Simulation summary

Within PET-MAD-S 1.6 (machine-learned potential), CdGa2SnAs4 [I-42m] is found to have an atomic volume of 25.5 Å^3/atom.

Ta2Pd [No. 129] was studied in PET-MAD-S 1.6 (machine-learned potential) (remark: without LO-TO splitting), where its highest phonon wavenumber at q = 0 (without LO–TO splitting) equals 176 cm⁻¹.

Within HSE06, ZrIr2Zn [No. 123] is found to have a single-crystal elastic constant C33 of 302.1 GPa, a single-crystal elastic constant C44 of 105.7 GPa, a VRH Poisson's ratio of 0.324, a speed of sound (longitudinal, polycrystalline) of 4.825 km/s, a transverse sound velocity v_t of the polycrystalline aggregate of 2.462 km/s and a Debye temperature (elastic) of 329.9 K.

Within MS-B86bl, Pd3FeCu2 [No. 123] is found to have a net magnetic moment μ of 0.65 μB/atom.

Within HSE06+D3(BJ), ScSb2Se2S2Br [No. 12] is found to have a calculated minimum direct energy gap of 1.869 eV.

ZrSiO4 [I41/amd] (+1% biaxial strain in the (110) plane) was studied in PBEsol, where its atomic volume equals 11.0 Å^3/atom. As measured, unstrained ZrSiO4 (I41/amd) has a volume of 10.86 Å³/atom (diffraction).

Within r²SCAN, Na2TlInI4 [No. 10] is found to have an average distance from the I site to its 6 nearest neighbors of 3.382 Å.

MnPbO3 [No. 148] was studied in DD-RSH-CAM, where its calculated electronic band gap equals 3.04 eV.

SrPb4Se4S [No. 71] was studied in r²SCAN, where its atomic volume equals 29.2 Å^3/atom.

AgAl2O3Cl [No. 8] was studied in MGGAC, where its CBM effective mass equals 0.42 m0.

Within PBEsol, Cs2PbBrI3 [No. 71] ((001) biaxial strain, ε = +1.6%) is found to have an atomic volume of 50.5 Å^3/atom.

Within PBEsol, La2AgNiSb2 [No. 187] is found to have an enthalpy of formation of -0.80 eV/atom.